Ga11TlSb12 (P3m1) was studied in r²SCAN+rVV10, where its formation energy equals -0.17 eV atom⁻¹.
Within r2SCAN meta-GGA, NiZn2 (Cmcm) is found to have a magnetization M of 0.00 μ_B/atom.
Within r²SCAN+rVV10, UMgO2Cl4 (C2/m) is found to have an elastic shear modulus of 18 GPa and a Young's modulus E of 44 GPa.
the Nb2GeB2 (001) surface (Pmmn) was studied in r2SCAN meta-GGA, where its r2SCAN molecular adsorption energy of H2O equals -0.12 eV.
Within HSE06 hybrid DFT, C3F4 (Pbcn) is found to have a calculated direct gap E_g^dir of 6.75 eV.
Al4Cu9Ra (I4/mcm) was studied in r2SCAN meta-GGA, where its K_0 equals 101 GPa.
Within r2SCAN meta-GGA, the V3Ba5O12F (10-12) surface (P63/m) is found to have a γ_surf of 0.63 J m⁻².
Within r²SCAN+rVV10, Mo14V13CuO77 (P1) is found to have a formation energy of -2.11 eV atom⁻¹.
Within HSE06 hybrid DFT, CaGe (P21/c) is found to have a calculated E_g of 0.59 eV.
the Ti6MgC3O6 (2-1-12) surface (P-31m) was studied in r2SCAN meta-GGA, where its WF equals 3.67 eV.
Zr3CsSe6 (C2/m) was studied in r2SCAN meta-GGA, where its magnetization M equals 0.00 μ_B/atom.
InAlO2 (R-3m) was studied in r²SCANh, where its magnetization M equals 0.00 μ_B/atom.
Experiment gives Ru2Y2O7 (Fd-3m) an ordered moment of 1.36 μB (cubic pyrochlore, for Ru, neutron powder diffraction). Within r2SCAN meta-GGA, Ru2Y2O7 (Fd-3m) (remark: the magnetic order is undecided) is found to have a maximum local magnetic moment of 1.18 Bohr magnetons and a saturation magnetisation μ_0M_s of 0.00 T.
Be31MoC16 (I-43m) was studied in r2SCAN meta-GGA, where its ρ equals 2.78 g/cc, its E_coh per atom equals 5.25 eV atom⁻¹ and its D(E_F) equals 0.045 per eV per atom.
Within r²SCAN+rVV10, Ga2Pd4RhGe (Pbam) is found to have a formation energy of -0.57 eV atom⁻¹.
CeSr2O4 (Pbam) was studied in r2SCAN meta-GGA, where its formation energy equals -3.33 eV atom⁻¹.
Within HSE06 hybrid DFT, YBiSeS2 (R3m) is found to have a calculated direct gap E_g^dir of 1.65 eV and a calculated energy gap including spin-orbit interaction of 0.84 eV.
WLuO4Br (P4/nmm) was studied in r2SCAN meta-GGA, where its ρ equals 5.73 g/cc and its E_coh per atom equals 6.26 eV atom⁻¹.
Within r2SCAN meta-GGA, PdNi3Se2 (Pmma) (remark: the magnetic order is undecided) is found to have a magnetization M of 0.00 μ_B/atom.
Within r2SCAN meta-GGA, HgAgBa4GeSb (P4/mmm) is found to have a ρ of 6.19 g/cc, a decomposition energy (negative if stable) of 58 meV/atom, an E_coh per atom of 2.98 eV atom⁻¹ and a D(E_F) of 0.05 per eV per atom.
Within r²SCAN+rVV10, BiMgSbO6 (P321) is found to have a formation energy of -1.72 eV atom⁻¹.
Experiment gives Ga0.5In0.5As (alloy, F-43m) a band gap of 0.72 eV (polycrystal, 300 K, direct, n = 5e16 to 2.5e18 cm-3, photoconductivity) and a band gap of 0.75 eV. Within HSE06 hybrid DFT, InGaAs2 (P-42c) is found to have a calculated direct gap E_g^dir of 0.78 eV and a calculated energy gap including spin-orbit interaction of 0.68 eV.
Within HSE06 hybrid DFT, Cd26NaSe26At (F-43m) is found to have a ρ of 5.43 g/cc and a decomposition energy (negative if stable) of 20 meV/atom.
Within band alignment in G0W0 (on r²SCAN's bands), the rutile ZnF2 (110) surface is found to have an IP (G0W0) of 11.61 eV and an E_vac − E_CBM (G0W0, most stable face) of 3.59 eV.